First-principles data

Task: estimate the r2SCAN+rVV10 result for RbGa4As2 (Cmce).
Answer: net moment 0.00 μB/atom

Q: What does r2SCAN+rVV10 give for AgCs₂F₆ (I4/mmm)?
A: The density is 4.58 g/cm³, the energy above competing phases is -63 meV/atom and the cohesive energy is 3.19 eV/atom.

Q: What does DFT-PBE give for LiSrTe2 (P4/nmm)?
A: The net moment is 0.00 μB/atom.

Q: What does DFT-r2SCAN give for CuK₃Li₂Se₃ (P4̄m2)?
A: The net moment is 0.00 μB/atom.

Task: estimate the the Hubbard-I limit (on PBEsol, with multiplets scaled to measurement) result for SmInSn2 (P4/mmm).
Answer: height of the empty 4f level above the Fermi level 0.67 eV and valence of the lanthanide in the Hubbard-I limit 3

Q: What does DFT-r2SCAN give for Cr2SiB2 (P63/mmc)?
A: The shear modulus is 156 GPa and the Young's modulus is 369 GPa.

Q: What does r2SCAN+rVV10 give for ClCuMn₂Na₂P₂ (P4/nmm)?
A: The largest atomic moment is 3.66 μB, the magnetisation is 0.00 T, the size of the spin polarisation at Fermi level is 0.0 % and the lead of parallel spins over the best other order is -468 meV per magnetic atom.

Q: What does DFT-r2SCAN give for Ra2SrUO6 (P21/c)?
A: The density is 8.04 g/cm³, the energy above competing phases is -50 meV/atom and the cohesive energy is 6.01 eV/atom.

Task: estimate the DFT-HSE06 result for GeO₆PbTe (P312).
Answer: theoretical least direct gap 4.02 eV, density 6.76 g/cm³ and energy above competing phases -61 meV/atom

Task: estimate the r2SCAN+rVV10 result for Br₆InTl₃ (P2₁/c).
Answer: volume 33.2 Å³/atom

Q: What does DFT-r2SCAN give for RhTh (Pnma)?
A: The volume is 23.2 Å³/atom.

Q: What does DFT-r2SCAN give for RbAg3Br4 (I-42m)?
A: The density is 5.03 g/cm³, the energy above competing phases is 36 meV/atom and the cohesive energy is 2.64 eV/atom.